First-principles data

Formula  Space group  System  Theory  Remark  Calculated E_g [eV]  measured
wurtzite Si0.5Ge0.5  #186  -  GW (G0W0@PBE)  -  0.80  Si0.5Ge0.5 (alloy, amorphous): optical gap = 1.45 eV (film, hydrogenated a-Si,Ge:H, about 50 at.% Ge, glow discharge, Tauc plot)
L10 NiFe  P4/mmm  +1% uniaxial strain along [100]  LDA  -  0.00  -
sodium bismuth sulfide  #166  +3% uniaxial deformation along [11-20]  HSE03  -  1.76  NaBiS2 (alloy, Fm-3m): band gap = 1.4 eV (nanostructure, optical absorption)
LaBiAl2O6  R32  +2.25% shear strain between [1-100] and [0001]  HSE06  doubtful: the cells may differ in a second way, such as a distortion that only some of them made, so their differences needn't come from the stated change  4.03  -
cubic gallium nitride  -  -  PW91  -  1.56  band gap = 3.28 eV (zincblende, 0 K)
ordered In0.4Al0.6P0.2As0.8  #8  -  r²SCAN  -  1.54  -
ordered CuIn0.5Al0.5O2  #12  -  PBE  -  1.05  -
ZrMoN2  P-6m2  +1% biaxial strain in the (10-10) plane  PBE  -  0.00  -
Al2Ga3InN6  #115  -  revPBE+D3  -  1.44  -
ordered Cd0.5Zn0.5SnO3  #146  -  HSE06  -  2.73  -
rock-salt sodium iodide  -  -0.5% isotropic strain within the (111) plane  PBE  -  3.52  unstrained NaI (Fm-3m): band gap = 5.8 eV
calcium disulfide  #139  -  PBE0@PBE  -  2.92  -
alpha-cristobalite silica  -  applied [001]–[100] shear of +4.5%  HSE06  -  7.50  unstrained SiO2 (amorphous): band gap = 8.9 eV (approximate)
ordered ZnS0.8Se0.2  #160  -  PBEsol  -  1.56  -
BiSbO4  P-1  at 5 GPa  HSEsol  -  3.41  -
Ga3YO6  #146  -1% isotropic strain within the (0001) plane  HSE06@PBE  -  4.35  -
ZrSiC2  #156  +1% uniaxial deformation along [1-100]  LDA  -  0.73  -
NbSbBr  #187  -1% isotropic strain within the (0001) plane  LDA  -  0.00  -
Fe3CoMnNi  P4mm  +2.4% shear strain between [001] and [110]  optB88-vdW  doubtful  0.00  -
B2NP  Cmm2  -  GFN1-xTB (tight binding)  -  0.82  -
Sb2RuAlO6  C2/m  at 3 GPa  PBEsol  -  0.00  -
selenium disulfide  #5  P1-type order, 67% pairs of dissimilar atoms  HSEsol  -  2.11  -
CuPt-ordered In0.5Ga0.5As  -  +1.5% uniaxial deformation along [0001]  PBE0  -  1.01  In0.5Ga0.5As (alloy): band gap = 0.8 eV (polycrystal, 100 K, direct, n = 5e16 to 2.5e18 cm-3, photoconductivity)
CoLi2Cl4  #65  +1.6% uniaxial deformation along [100]  LDA+U  -  2.23  -
Ta2Zr3Al  R32  -  LAK  -  0.00  -
Y2GeSiO7  #8  +3% uniaxial deformation along [001]  HSE06@PBE  -  6.31  -
cubic zirconium dioxide  -  -  WC  -  3.26  band gap = 5.8 eV (cubic fluorite, indirect)
divanadium nitride  #141  lattice fixed to that of Mo2N  r²SCAN  -  0.00  -
NiLa2O4  #139  -  SCAN  -  0.00  band gap = 4.0 eV (K2NiF4 type)
ordered Sn0.2Si0.8C  #160  P = 6 GPa  PBE0+D3(BJ)-ATM  -  2.56  -
ordered Ta0.25Nb0.75N  #166  P = 3 GPa  PBE  -  0.00  -
In2Na2GeS6  #9  -  HSE06@PBE  -  3.36  band gap = 3.17 eV (powder, 298 K, UV-vis diffuse reflectance)